Computed values

r2SCAN run on Cs2RbGaF6 (space group No. 225) finished: cell volume per atom = 19.2 Å^3/atom
PBEsol+DMFT run on HfZrNi4Al2 (space group P-6m2) finished: largest persistent d-electron local moment in the paramagnet = 0.045 Bohr magnetons, maximum short-time (τ = 0) d-shell moment = 1.011 Bohr magnetons, m*/m_band = 1.106
HSE06 run on PbSi2Ge3 (space group No. 44) (remark: doubtful) finished: calculated band-gap energy = 0.25 eV
PBEsol run on ordered GaP0.8As0.2 (space group No. 82) finished: E_f = -0.39 eV per atom
LDA run on AuZn (space group No. 141) finished: E_f = -0.24 eV per atom; vs measured: AuZn (Pm-3m): formation enthalpy -46.1 kJ/mol (298 K)
r2SCAN run on ordered Zr0.5Ti0.5N (space group No. 166) finished: E_f = -1.90 eV per atom
r2SCAN run on Rb3CdH5 (space group No. 140), at the lattice parameters of Cs3CdH5 finished: calculated minimum vertical band gap = 3.684 eV
HSE06 run on bismuth oxyselenide (space group No. 139), under an applied pressure of 10 GPa finished: cell volume per atom = 16.8 Å^3/atom; vs measured: Bi2O2Se (I4/mmm) at ambient pressure: volume 18.49 Å³/atom (diffraction)
LDA run on In5As4Sb (space group R3m) finished: lowest q = 0 optical phonon frequency ν_opt (minus sign if imaginary) = 28.01 1/cm
r2SCAN run on La2Se3 (space group C2/c) finished: ρ = 4.901 g/cm³, mean distance to the closest neighbouring atom = 2.976 Å, lattice constant a = 7.781 Å, lattice constant b = 12.68 Å, lattice parameter c = 7.498 Å, lattice angle β of the conventional cell = 109.5 °; vs measured: La2Se3 (cubic, I-43d): density 6.15 g/cm³ (theoretical density)
SCAN run on Sr2Pt2Al (space group No. 71), at the lattice parameters of Sr2Pt2Sn finished: DOS near EF (about ±0.2 eV) = 0.423 states/eV per atom
r2SCAN run on MnRh2Al3 (space group P4/mmm), -1.5% biaxial strain in the (001) plane finished: lattice constant a = 2.880 Å, lattice parameter c = 9.533 Å, ρ = 7.175 g/cm³, mean distance to the closest neighbouring atom = 2.572 Å, minimum first-shell coordination distance d_min of Mn = 2.626 Å, maximum distance from Mn to its first-shell neighbors = 2.626 Å
r2SCAN run on Hf2Ge (space group No. 140) finished: lattice constant a = 6.607 Å, lattice parameter c = 5.276 Å, ρ = 12.39 g/cm³, mean distance to the closest neighbouring atom = 2.763 Å, mean interatomic distance between hafnium and its 15 nearest neighbouring atoms = 3.204 Å; vs measured: a = 6.58, c = 5.37 Å (CuAl2 type)
HSE06 run on SnGe2Pb2 (space group Cm) finished: cell volume per atom = 32.1 Å^3/atom
PET-OMAD-S (machine-learned potential) run on Ge5C (space group No. 187) finished: cell volume per atom = 18.9 Å^3/atom
PBEsol run on ScCuSnS3 (space group No. 11) finished: ρ = 4.752 g/cm³, mean distance to the closest neighbouring atom = 2.408 Å, lattice constant a = 3.748 Å, lattice constant b = 9.558 Å, lattice parameter c = 6.570 Å, lattice angle β of the conventional cell = 106.2 °
HSE06 run on CoNiCu4 (space group No. 123) finished: calculated band-gap energy = 0.00 eV
r2SCAN run on Al2Se5 (space group I4/m), +0.5% biaxial strain in the (001) plane (remark: without LO-TO splitting) finished: maximum zone-center phonon frequency (no LO-TO splitting) = 416 1/cm
HSE06 run on W2RuNi (space group No. 25) finished: DOS near EF (about ±0.2 eV) = 0.631 states/eV per atom, avg. Fermi velocity vF = 4.374 10⁵ m/s
PET-OMat-S+D3(BJ) (machine-learned potential) run on TeAsBr (space group No. 156) finished: Voigt–Reuss–Hill shear modulus = 14.39 GPa, VRH Young's modulus = 35.31 GPa, c11 = 64.87 GPa, c12 = 15.35 GPa, c13 = 8.67 GPa, c33 = 23.59 GPa
BEEF-vdW run on MgBiO3 (space group No. 148) finished: electron band mass = 0.71 m0
PBEsol run on Rb2NaGaI4 (space group P2/m), at 2 GPa finished: cell volume per atom = 36.3 Å^3/atom
HSEsol run on PtNiCu2 (space group P4/mmm) finished: cell volume per atom = 12.0 Å^3/atom
rev-vdW-DF2 run on CaLa2PtN (space group No. 123) finished: DOS near EF (about ±0.2 eV) = 0.859 states/eV per atom